According to DFT (r2SCAN), a neutral Y antisite on the Ga site (YGa) in Ga2Y2Mg (P4/mbm, #127) (vs. pure elements, 30 atoms/cell) has an energy of formation of 2.56 eV.

At the optB88-vdW level, IrSc6O12 (R-3, #148) shows a net spin moment of 0.16 μ_B/atom.

At the PET-OMat-S (machine-learned potential) level, Au2In2SnBi (R3m) shows an incompressibility of 58 GPa.

At the HISS level, Rb2PdF3Cl (Amm2) shows a calculated direct band gap of 4.794 eV.

According to DFT (r2SCAN), CoIrSc2 (P4/mmm, #123) has a lattice parameter a of 4.519 Å and a c-axis length of 3.166 Å.

According to r2SCAN+D3(BJ), a neutral Ag interstitial (Ag_i) in Cu3Ag4 (R3m, #160) (28 atoms/cell) has a N(E) within ~0.4 eV of EF of 0.269 states/eV per atom.

At the r2SCAN+rVV10 level, a sheet of TlCaI3 (P2_1/m, #11) (1 monolayer) shows a calculated direct band gap of 3.715 eV.

At the MACE-MPA-0 (machine-learned potential) level, Zn3Mn3Ba3Se8S (P1, #1) (intermediate defect pair) (remark: not the ground state) shows a pair interaction energy E_int (negative values indicate attraction) of -0.030 eV.

At the r2SCAN+SOC level, Ti replacing vanadium (Ti_V) (site 1 of 2) in Mo5V3 (P4/mmm, #123) (1 out of 12) shows a N(E) within ~0.4 eV of EF of 0.630 states/eV per atom.

At the TASK level, a (101) slab of FeCo2 (I4/mcm, #140) (d_slab = 5.1 Å) shows a WF of 3.87 eV.

According to DFT-PBEsol, the neutral Al vacancy (VAl) (site 2 of 2) in Al4Ru5Ti (P4/mmm, #123) (vs. pure elements, 40 atoms/cell) has an energy of formation of 4.62 eV.

At the r2SCAN+SOC level, a (11-20) slab of ZrBaP2 (R-3m, #166) (d_slab = 5.9 Å) shows a N(E) within ~0.2 eV of EF of 0.493 states/eV per atom.

According to MS-PBEl, the neutral Se vacancy (VSe) (site 3 of 3) in TiHf2Se3Te3 (P3m1, #156) (36 atoms/cell) has a N(E) within ~0.4 eV of EF of 0.339 states/eV per atom.

At the DFT (r2SCAN) level, triclinic NbBiO4 shows a lattice parameter a of 5.544 Å, a cell parameter along the b axis of 7.652 Å and a c-axis length of 7.969 Å. Experimentally, NbBiO4 (P-1) has a = 5.538, b = 7.618, c = 7.932 Å (single crystal, single-crystal X-ray diffraction, on the paper's own axes).

At the PBEsol+D3(BJ) level, ordered In0.625Ga0.375Te0.25Se0.5S0.25 (Pm, #6) (remark: doubtful: it includes the strain energy of another functional's geometry) shows a Ga4TeSe2S–In4TeSe2S mixing energy (P2/m endmembers as reference) of 8.665 meV/atom.

According to DFT (r2SCAN), Ti3PN (Cmcm) has a N(E) within ~0.2 eV of EF of 0.411 states/eV per atom.